| crystal | space group | system | observed | method | volume [Å³/atom] |
|---|---|---|---|---|---|
| Sc<sub>2</sub>VO<sub>5</sub> | Cmc2<sub>1</sub> | - | Sc2VO5 (I-4): volume = 11.08 Å³/atom (296 K, diffraction) | r²SCAN+rVV10 | 12.2 |
| Ti2V10W3Ag5 | P4/mmm | - | - | PBEsol | 14.6 |
| Ti<sub>3</sub>VCo<sub>2</sub>O | Fd-3m | - | - | PBEsol | 11.9 |
| Cu<sub>15</sub>Al<sub>16</sub>RhTe<sub>16</sub>S<sub>16</sub> | P1 | nonmagnetic calculation | - | B3LYP | 23.8 |
| TlAgMgCdSe4 | I-4 | no spin | - | r2SCAN | 28.4 |
| Ti<sub>2</sub>CuAuSi<sub>2</sub> | Immm | - | - | r2SCAN | 14.9 |
| Ni<sub>2</sub>Sn | P4/nmm | - | - | r2SCAN | 14.2 |
| ThSi | Fm-3m | - | ThSi (Pnma): volume = 24.08 Å³/atom (diffraction) | PBEsol | 26.6 |